First-principles data

rock-salt LiBr (Fm-3m) / HSE06@PBE / calculated Eg: 6.29 eV [expt.: band gap 7.95 eV (NaCl structure)]
O5 V2 (P1̄, no. 2) / HSE06+D3(BJ) (remark: without LO-TO splitting) / top zone-centre optical mode: 1100 1/cm [expt.: O5 V2 (Pmmn): highest zone-centre phonon 992 cm⁻¹ (Raman spectroscopy)]
Ga1 I5 Rb4 (I4, no. 79) / hybrid DFT (HSE06) / calculated Eg: 4.07 eV
Pb2CGe (R3m) / DFT (r2SCAN) / D_calc: 8.259 g/cm³ / mean nearest-neighbour (NN) spacing: 2.450 Å / a: 4.101 Å / cell parameter along the c axis: 41.32 Å / average Pb-site bond length (first coordination sphere): 2.498 Å
gamma-CuTi-type AgTi / DFT (PBEsol) / calculated Eg: 0.00 eV
Ge1 O4 Sr2 (I4/mmm, no. 139) / PBEsol+D3(BJ) (remark: doubtful: it includes the strain energy of another functional's geometry) / formation energy: -2.66 eV/atom
Gd3 Mg1 O1 (Pm3̄m, no. 221) / N12 (remark: not the ground state) / D(E) averaged from about 0.2 eV below to about 0.2 eV above EF: 2.408 states/eV per atom / spin polarization ratio near the Fermi energy: -72.55 % / largest single-site spin moment (m_max): 6.636 Bohr magnetons
Al2 Ge1 P2 Si1 (Cm, no. 8) / MACE-MPA-0 (machine-learned potential) / volume per atom: 21.4 Å3/atom
Ag3 Ba1 Ga1 (I4mm, no. 107) / hybrid DFT (HSE06) (remark: doubtful: it includes the strain energy of another functional's geometry) / formation energy: -0.23 eV/atom
Cd2 Se1 Te1 (I4̄2d, no. 122) / revTPSS / calculated minimum vertical band gap: 0.757 eV
zircon-type GdVO₄ / hybrid DFT (HSE06) / volume per atom: 13.7 Å3/atom [expt.: volume 13.86 Å³/atom (293 K, diffraction)]
WC-type MoP / MACE-MPA-0 (machine-learned potential) / volume per atom: 14.2 Å3/atom [expt.: volume 14.35 Å³/atom (diffraction)]
bixbyite In₂O₃ (Ia3̄, no. 206) / DFT (r2SCAN) / a: 10.16 Å / D_calc: 7.037 g/cm³ / mean nearest-neighbour (NN) spacing: 2.140 Å / shortest In–neighbor distance in the first coordination shell: 2.136 Å / longest In bond length in the first coordination shell: 2.228 Å [expt.: a = 10.118 Å (bcc cubic), density 7.18 g/cm³ (bcc)]
MgInGaTe4 (I-4) / DFT (PBEsol) / lowest zone-center optical phonon frequency (negative if imaginary): 50.64 1/cm
Au2 Mo1 Pt2 (P3̄m1, no. 164), uniaxial [11̄00] strain of +2% / hybrid DFT (HSE06) (remark: without LO-TO splitting) / top zone-centre optical mode: 242 1/cm
Te1 Zn1 (P3m1, no. 156) / TM / calculated Eg: 1.52 eV [expt.: Te1 Zn1 (sphalerite, F-43m): band gap 2.25 eV (at Γ)]